Calculated properties

C14 Mn2Hf (space group P63/mmc) | DFT-PBEsol | E_form -0.24 eV/atom; vs experiment: formation enthalpy = -61 kJ/mol (give or take 0.021, by direct synthesis calorimetry)
cubic Y2O3 (space group Ia-3) | optB86b-vdW | a-axis lattice constant 10.600 Å; vs experiment: a = 10.621 Å (cubic)
BaV2O6·H2O (space group P212121), on the r2SCAN structure | an optimally tuned hybrid with spin-orbit coupling | computed minimum direct band gap 6.69 eV
BIBO (bismuth triborate) | LAK | G_iso 31.6 GPa | isotropic Young's modulus 79.8 GPa | ν_iso 0.264 | C11 218 GPa | C12 72.4 GPa | C13 66.6 GPa
LiYF4 (space group I41/a), on the r2SCAN structure | hybrid DFT (HSE06) | computed band gap 10.32 eV; vs experiment: optical gap = 10.7 eV (single crystal, reflection spectra)
sodium ytterbium sulfide NaYbS2 (space group R-3m) | hybrid DFT (HSE06) (remark: in its own antiferromagnetic order) | net magnetization 0.00 Bohr magnetons per atom; vs experiment: saturation moment per atom = 0.4 μB (in a saturating field, in the basal plane, high-field magnetization)
Bi2Ge3O9 (space group P63/m) | DFT (LDA) | E_form -1.78 eV/atom
antifluorite magnesium plumbide | OFR2 | volume per atom 25.9 Å³/atom; vs experiment: volume = 26.38 Å³/atom (293 K, diffraction)
hcp ruthenium (space group P63/mmc) | hybrid DFT (HSE06) | C33 754 GPa | C44 222 GPa | C66 230 GPa; vs experiment: C33 = 624.2 GPa (hcp), C44 = 185.3 GPa (hcp, single crystal, 173 K), C66 = 187.4 GPa (hexagonal, single crystal, 298 K)
chromium germanide Cr5Ge3 (space group I4/mcm) | r2SCAN+D3 | Cr spin moment 2.94 μ_B
rock-salt calcium selenide | DFT-PBEsol (remark: without LO-TO splitting) | highest optical phonon frequency at Γ 182 cm⁻¹; vs experiment: highest zone-centre phonon = 168 cm⁻¹ (single crystal, infrared reflection)
gamma-silver tungstate (space group Fd-3m) | B3LYP | computed band gap 3.67 eV; vs experiment: band gap = 3.21 eV (powder, diffuse reflectance)
rubidium lead bromide RbPb2Br5 (space group I4/mcm) | HSE06, corrected for spin-orbit coupling | E_form -1.17 eV/atom
BiMg2VO6 (space group Pnma) | r2SCAN+D3 | electronic part of the relative permittivity (εel) 3.81
orthorhombic perovskite lanthanum gallate | hybrid DFT (HSE06) | bulk elastic modulus 178 GPa; vs experiment: bulk modulus = 165 GPa (second-order Birch-Murnaghan fit to published V-P data)
ottemannite Sn2S3 (space group Pnma) | r2SCAN+rVV10 | a-axis lattice constant 8.974 Å | b-axis lattice constant 3.758 Å | unit-cell edge length c 14.084 Å; vs experiment: a = 8.878, b = 3.751, c = 14.02 Å (diffraction, on the paper's own axes)